Computed values

Compound & Symmetry & Theory & Result & observed \\
\hline
IrO2 & P42/mnm & GGA-PBEsol & resistivity times mean free path, ρλ (along c) 15.15 10⁻¹⁶ Ω m² & - \\
rock-salt BeO & - & GGA-PBEsol & calculated smallest direct gap 8.557 eV & BeO (wurtzite, P63mc): band gap = 10.6 eV \\